monoclinic NaAsS$_2$ [Pm], on the lattice of NaSbS2
functional: HSE06 hybrid DFT
calculated lowest direct bandgap: 0.960 eV
lab value: unstrained NaAsS2 (P21/c): band gap 2.23 eV

rhombohedral Al$_2$In$_3$AsSb$_4$ [R3m], at 1.5 GPa
functional: M08-HX
calculated lowest direct bandgap: 2.751 eV

orthorhombic BiBa$_4$AsO$_8$ [Cmmm]
functional: HSE06 hybrid DFT
calculated lowest direct bandgap: 3.165 eV

monoclinic BiAlO$_3$ [C2/m], +1% biaxial strain in the (001) plane
functional: evGW0@r2SCAN
calculated lowest direct bandgap: 4.771 eV

tetragonal Cs$_2$TeI$_4$ [I4/mmm]
functional: HISS
calculated lowest direct bandgap: 2.866 eV
hole effective mass (harmonic mean over directions): 4.513 m₀
Voigt–Reuss–Hill shear modulus: 3.97 GPa
E$_{VRH}$: 9.90 GPa
C$_{11}$: 12.19 GPa
C$_{12}$: 3.37 GPa

tetragonal SrC2 [I4/mmm], +0.5% biaxial strain in the (100) plane
functional: TASK
calculated lowest direct bandgap: 3.383 eV

MgTlBiCl6 [P312], +2.4% biaxial strain in the (11-20) plane
functional: RS-DDH
calculated lowest direct bandgap: 5.588 eV

trigonal Zn$_2$NaRbAs$_2$ [P-3m1], on the lattice of RbNaZn2P2
functional: GW (G0W0@HSE06)
calculated lowest direct bandgap: 1.493 eV